Computed values

Q: What does r²SCAN give for Hf2TaC (space group C2/m) (no spin)?
A: The mean atomic volume is 16.9 Å³/atom.

Task: estimate the r2SCAN+rVV10 result for aluminum bismuth phosphide (Al₅BiP₄) (space group P1, No. 1) (treated as non-magnetic).
Answer: mean atomic volume 22.3 Å³/atom

Task: estimate the r²SCAN result for Co₂AsP (space group P2₁/m, No. 11).
Answer: mean atomic volume 12.3 Å³/atom

Q: What does HSE give for P₃NO₉ (space group Cc, No. 9)?
A: The mean atomic volume is 12.8 Å³/atom.

Q: What does r²SCAN give for MgAg2GePo4 (space group I-4)?
A: The mean atomic volume is 35.2 Å³/atom.

Task: estimate the r²SCAN result for tantalum molybdenum carbide (Ta₂Mo₂C₃) (space group P4/nmm, No. 129).
Answer: mean atomic volume 11.6 Å³/atom

Task: estimate the r²SCAN result for CdUO4 (space group Cmmm) (no spin).
Answer: mean atomic volume 14.2 Å³/atom
When CdUO4 (Cmmm) is measured, the volume is 14.09 Å³/atom (diffraction).

Task: estimate the r²SCAN result for titanium manganese hydride (TiMnH) (space group P4/mmm, No. 123) (treated as non-magnetic).
Answer: mean atomic volume 9.6 Å³/atom

Q: What does r2SCAN+rVV10 give for molybdenum platinum phosphide (MoPt₃P₅) (space group Pca2₁, No. 29)?
A: The mean atomic volume is 15.6 Å³/atom.

Q: What does r²SCAN give for barium ruthenium iodide (BaRuI₆) (space group P1̄, No. 2)?
A: The mean atomic volume is 44.7 Å³/atom.

Task: estimate the r2SCAN+rVV10 result for mercury beryllium oxide (HgBe₃O₄) (space group P2₁, No. 4).
Answer: mean atomic volume 9.3 Å³/atom

Q: What does r²SCAN give for MgScHfTiO₆ (space group R3, No. 146)?
A: The mean atomic volume is 11.3 Å³/atom.